Computed values

GFN1-xTB (tight binding) gives MgTi2O4 (Fd-3m) a V/N of 9.2 A^3/atom.
GGA-PBEsol predicts that V₆Pd₂CuAu (Amm2, no. 38) has a V/N of 13.6 A^3/atom.
r²SCAN+D3(BJ)-ATM predicts that YHf₂B₆ (P6/mmm, no. 191) has a formation energy per atom of -0.93 eV/atom.
HSE predicts that α-Ti (+2.4% isotropic strain within the (101̄0) plane) has a calculated band gap of 0.00 eV. Experiment gives unstrained Ti (P63/mmc) a band gap of 0 eV (a metal, no gap).
SevenNet-0+D3(BJ) (machine-learned potential) gives Mg₄CdZnO₆ (P3̄m1, no. 164) a lowest zone-center optical phonon frequency (negative if imaginary) of 72.61 1/cm.
r²SCAN gives Ti₄Ag₃Hg (I4/mmm, no. 139) an average DOS within approximately ±0.2 eV of the Fermi level of 1.183 states/eV per atom.
PET-MAD-S 1.6 (machine-learned potential) gives InAl₂GaBAs₅ (Cm, no. 8) an isotropic shear modulus μ (Hill approximation) of 44.64 GPa, an E_VRH of 110.7 GPa, a highest Gamma-point phonon wavenumber of the calculated cell of 576.6 1/cm, an energy of mixing ΔE_mix (reference states: InAl₂B₂As₅ and InAl₂Ga₂As₅, both in space group Imm2) of 16.06 meV atom⁻¹, a Poisson's ratio νH in the Hill approximation of 0.240 and an empirically estimated Vickers hardness of 6.740 GPa.
r²SCAN predicts that Zr₂MoCN (C2, no. 5) has a crystallographic density Dx of 7.429 g/cm3, a nearest-neighbor distance averaged over all atoms of 2.175 Å, a unit cell dimension a of 9.575 Å, a length of lattice vector b of 5.561 Å, a cell length c of 6.131 Å and a β (conventional cell) of 123.5 degrees.
vdW-DF3-opt1 gives InGa3Al2N6 (C222) a calculated band gap of 1.74 eV.
HSE predicts that TaZr₂Si₃C₆ (P3m1, no. 156) has a calculated band gap of 0.00 eV.
r²SCAN predicts that Ca₂Mg₃La (P4/mmm, no. 123) has a formation energy per atom of -0.09 eV/atom.
PBEsol on HSE06 bands + SOC predicts that SnGeSi₄ (P3m1, no. 156) (at p = 2 GPa) (remark: doubtful) has a spherically averaged electron mobility μn (300 K) of 890.4 cm²/Vs, a μe in the basal plane at 300 K of 944.8 cm²/Vs, a c-axis component of the electron mobility tensor at 300 K of 781.5 cm²/Vs, a hole mobility μh at 300 K (averaged over directions) of 2287 cm²/Vs, an in-plane (ab) hole mobility at 300 K of 3156 cm²/Vs and a mobility of holes in the c direction at 300 K of 548.5 cm²/Vs.
r²SCAN predicts that ErMnIr₄ (F4̄3m, no. 216) (remark: not the ground state) has a V/N of 16.9 A^3/atom.
MACE-MPA-0 (machine-learned potential) gives Mg3CdO4 (R-3m) (remark: without LO-TO splitting) a highest Γ-point phonon frequency of 564 1/cm.
WC gives Co2HfGa (P4/mmm) (-1.5% biaxial strain in the (001) plane) an average DOS within approximately ±0.2 eV of the Fermi level of 0.554 states/eV per atom and a mean Fermi speed of 3.418 10⁵ m/s.
HSE06+BSE gives Sr₃Sc₂O₆ (I4/mmm, no. 139) (-2.4% isotropic strain within the (001) plane) an Eb (lowest direct exciton) of 0.715 eV and a refractive index n at 589 nm with electron-hole interaction of 1.979.